Simulation summary

[r2SCAN] Mo3S2Se4 [P3m1]: calculated band gap = 0.54 eV
[HSEsol] ScRhIn5 [P4/mmm]: calculated band gap = 0.00 eV
[LDA] Ga4BAs2Sb3 [Imm2] (remark: doubtful: the gap is so narrow that the bands may be crossed or inverted): calculated band gap = 0.02 eV
[PBEsol] KFeSe2 [C2/c], -0.75% biaxial strain in the (001) plane: calculated band gap = 0.26 eV
[HSE06] ordered AlP0.2Sb0.8 [R3m], ε_biax = +1.5% in the (0001) plane: calculated band gap = 0.87 eV
[PBEsol+D3(BJ)] InGaO3 II, +2.25% shear deformation between [1-100] and [0001]: calculated band gap = 1.52 eV [measured: unstrained InGaO3 (β-Ga2O3 type, C2/m): band gap 3.3 eV (approximate)]
[PBEsol] YVO4 [I41/amd], +1% biaxial strain in the (100) plane: calculated band gap = 2.85 eV [measured: unstrained YVO4 (zircon, I41/amd): band gap 3.8 eV (single crystal, optical absorption and reflectance)]
[PBEsol] Hf2N2O [C2/m]: calculated band gap = 1.92 eV
[evGW@r²SCAN] AgCdAlTe3 [Cm]: calculated band gap = 1.61 eV
[r2SCAN] Cd2Sn5S7 [R3m], at the lattice parameters of Cd2Zn5S7: calculated band gap = 0.00 eV
[GW (G0W0@r²SCAN)] CBr2S4 [Pna21]: calculated band gap = 3.21 eV
[HSE06+D3] C10H9N3 [P-1]: calculated band gap = 3.56 eV
[HSE06] RbInMo2O8 [P-3m1]: calculated band gap = 5.83 eV
[PBE0-1/3+SOC] RbIBr2 [R-3m]: calculated band gap = 4.14 eV
[HSE06] RbCdCl2Br [P4/mmm], +1% strain applied along the [001] axis: calculated band gap = 2.64 eV
[r2SCAN] Ti2PSb [P63/mmc], +1% uniaxial strain along [11-20]: calculated band gap = 0.00 eV
[GW (G0W0@HSE06)] Rb5AgO2Te [P4/mmm]: calculated band gap = 2.88 eV
[HSE06] ordered Hf0.5Zr0.5Fe2 [F-43m], +2% strain applied along the [001] axis: calculated band gap = 0.00 eV
[HSEsol] KCo2S2 [I4/mmm]: calculated band gap = 0.00 eV
[HISS] Y2AuPd3 [P4mm], uniaxial strain ∥ [100]: +1.5%, transverse dimensions constant: calculated band gap = 0.00 eV
[rev-vdW-DF2] PtTe2 [Pnma]: calculated band gap = 0.00 eV [measured: PtTe2 (layered 1T, P-3m1): band gap 0.5 eV (monolayer, scanning tunneling spectroscopy)]
[HSEsol] Na2ScInCl6 [R3], +0.75% strain applied along the [1-100] axis: calculated band gap = 3.65 eV
[PBE0] C10H5Cl2NO2 [P-1], external pressure of 3 GPa: calculated band gap = 4.33 eV
[HISS] CoPtNi2Si4 [I4mm], +2.4% biaxial strain parallel to (001), zero out-of-plane strain: calculated band gap = 0.00 eV
[r2SCAN] Co2Pt2Ni [Imm2], -2.25% biaxial strain in the (001) plane, other dimensions held: calculated band gap = 0.00 eV
[HSE06+D3(BJ)] Al2Se3S2 [Cm]: calculated band gap = 1.85 eV
[HSE06+D3(BJ)] α-N [Pa-3], +2.25% shear deformation between [001] and [110]: calculated band gap = 9.41 eV [measured: N2 (Pa-3): optical gap 8.5 eV (film, 6 K, VUV absorption)]
[HSE06] RbGaAsH [P63mc], on the lattice of RbAlAsH: calculated band gap = 1.84 eV
[HSEsol] LuCuHgAs2 [P3m1]: calculated band gap = 0.22 eV
[HSE06] Cs2FeBrF6 [I4/mmm], ferromagnetic (101) sheets with alternating magnetization: calculated band gap = 3.88 eV
[HSE06] BeTe [P42/mnm]: calculated band gap = 2.69 eV [measured: BeTe (F-43m): band gap 2.8 eV]
[HSE06] ordered Sn0.5625Si0.4375 [P3m1], external pressure of 4 GPa: calculated band gap = 0.00 eV